Simulation summary

Within PBEsol, tetragonal BaCu8As4 (I4/m, tetragonal) is found to have an electrical resistivity along the a axis at 300 K of 55 uOhm cm and an electrical resistivity along the c axis at 300 K of 19 uOhm cm.
Within r²SCAN, CaCu5 (P6/mmm) is found to have an electrical resistivity along the a axis at 300 K of 7.9 uOhm cm and an electrical resistivity along the c axis at 300 K of 3.9 uOhm cm.
Within r²SCAN, Nb2Si (I4/mcm) is found to have an electrical resistivity along the a axis at 300 K of 57 uOhm cm and an electrical resistivity along the c axis at 300 K of 30 uOhm cm.
Within r²SCAN, rhombohedral CaC6 (R-3m, rhombohedral) is found to have an electrical resistivity along the a axis at 300 K of 13 uOhm cm and an electrical resistivity along the c axis at 300 K of 59 uOhm cm. When CaC6 (R-3m) is measured, the resistivity is 46 μΩ cm (in the basal plane, 300 K, dc four-probe).
Ir2ZrIn (I4/mmm) was studied in r²SCAN, where its electrical resistivity along the a axis at 300 K equals 40 uOhm cm and its electrical resistivity along the c axis at 300 K equals 3.5 uOhm cm.
rhombohedral Sc3Rh4In (R-3m, rhombohedral) was studied in r²SCAN, where its electrical resistivity along the a axis at 300 K equals 19 uOhm cm and its electrical resistivity along the c axis at 300 K equals 16 uOhm cm.
Sc2SiS (Cmcm) was studied in r²SCAN, where its electrical resistivity along the a axis at 300 K equals 48 uOhm cm, its 300 K resistivity in the b direction equals 49 uOhm cm and its electrical resistivity along the c axis at 300 K equals 28 uOhm cm.
tetragonal ScTe4 (P4/mcc, tetragonal) was studied in r²SCAN, where its electrical resistivity along the a axis at 300 K equals 57 uOhm cm and its electrical resistivity along the c axis at 300 K equals 1700 uOhm cm.
FeNi3 (C2/m) was studied in PBEsol, where its electrical resistivity along the a axis at 300 K equals 2.4 uOhm cm, its 300 K resistivity in the b direction equals 2.2 uOhm cm and its electrical resistivity along the c axis at 300 K equals 2.3 uOhm cm.
Within PBEsol + SOC, hexagonal SrHgSn (P6_3mc, hexagonal) is found to have an electrical resistivity along the a axis at 300 K of 61 uOhm cm and an electrical resistivity along the c axis at 300 K of 130 uOhm cm.
Within r²SCAN, FeB-type HfSi is found to have an electrical resistivity along the a axis at 300 K of 18 uOhm cm, a 300 K resistivity in the b direction of 17 uOhm cm and an electrical resistivity along the c axis at 300 K of 18 uOhm cm.
tetragonal Mn7Pd9 (I4/mmm, tetragonal) was studied in PBEsol, where its electrical resistivity along the a axis at 300 K equals 13 uOhm cm and its electrical resistivity along the c axis at 300 K equals 14 uOhm cm.
Within r²SCAN, Sc3Ni4Si4 (Immm) is found to have an electrical resistivity along the a axis at 300 K of 23 uOhm cm, a 300 K resistivity in the b direction of 64 uOhm cm and an electrical resistivity along the c axis at 300 K of 36 uOhm cm.
Within r²SCAN, In4Sb3Se (I-42m) is found to have an electrical resistivity along the a axis at 300 K of 57 uOhm cm and an electrical resistivity along the c axis at 300 K of 96 uOhm cm.
Within r²SCAN, orthorhombic TiCuGe (Pnma, orthorhombic) is found to have an electrical resistivity along the a axis at 300 K of 40 uOhm cm, a 300 K resistivity in the b direction of 80 uOhm cm and an electrical resistivity along the c axis at 300 K of 67 uOhm cm.
hexagonal Rh2Al5 (P6_3/mmc, hexagonal) was studied in r²SCAN, where its electrical resistivity along the a axis at 300 K equals 19 uOhm cm and its electrical resistivity along the c axis at 300 K equals 35 uOhm cm.